Calculated properties

crystal & space group & case & method & remark & top optical phonon [cm⁻¹] & lab value \\
\hline
boron phosphide & P6$_3$/mmc, hexagonal & - & LDA & without LO-TO splitting & 991 & BP (zinc blende, F-43m): highest zone-centre phonon = 794 cm⁻¹ (300 K, Raman scattering) \\
cubic CsPbF3 & Pm-3m & -0.5% uniaxial strain along [001] & PBEsol & without LO-TO splitting & 175 & - \\
YHF & F-43m, cubic & at 12 gigapascals & PBE & without LO-TO splitting & 1053 & - \\
InAg$_4$ & Ccce, orthorhombic & - & MACE-MPA-0 (machine-learned potential) & without LO-TO splitting & 164 & - \\
C & Fd-3m & +2% biaxial strain in the (110) plane & PBEsol+D3(BJ) & without LO-TO splitting & 1302 & unstrained C (diamond, Fd-3m): highest zone-centre phonon = 1332 cm⁻¹ (single crystal, Raman) \\
ordered Ge$_{0.125}$Si$_{0.875}$ & Amm2, orthorhombic & +1% [001] uniaxial strain, lateral dimensions fixed & Tersoff (force field) & without LO-TO splitting & 521 & - \\
ordered Al$_{0.25}$In$_{0.75}$P & P-43m, cubic & - & PBEsol & without LO-TO splitting & 394 & - \\
ordered In$_{0.5}$Al$_{0.5}$As$_{0.5}$Sb$_{0.5}$ & P3m1, trigonal & +0.5% uniaxial deformation along [11-20] & PET-OMat-S+D3(BJ) (machine-learned potential) & without LO-TO splitting & 300 & - \\
TaNbW2 & F-43m & at 6 GPa & PBE & without LO-TO splitting & 240 & - \\
Ga$_3$P$_2$As & P3m1, trigonal & at 4 gigapascals & PBEsol & without LO-TO splitting & 386 & - \\
Al$_3$InSc$_2$N$_6$ & Amm2, orthorhombic & - & PET-MAD-S 1.6 (machine-learned potential) & without LO-TO splitting & 744 & - \\
Ni$_2$CoCu$_3$P$_3$ & Amm2, orthorhombic & - & PET-OMat-S (machine-learned potential) & without LO-TO splitting & 374 & - \\
zinc-blende aluminum phosphide & F-43m, cubic & (001) biaxial strain, ε = +2.25% & r2SCAN & without LO-TO splitting & 428 & unstrained AlP (zincblende, F-43m): zone-centre TO phonon = 439.4 cm⁻¹ (single crystal) \\
antimony(III) telluride & - & two-dimensional (2D) nanosheet, -0.8% uniaxial strain along the shortest lattice vector & LDA & without LO-TO splitting & 185 & - \\
GaIn$_2$ScO$_6$ & R3, rhombohedral & - & PBE & without LO-TO splitting & 597 & - \\
Zn$_6$STe$_5$ & Cm, monoclinic & - & Stillinger-Weber (force field) & without LO-TO splitting & 404 & - \\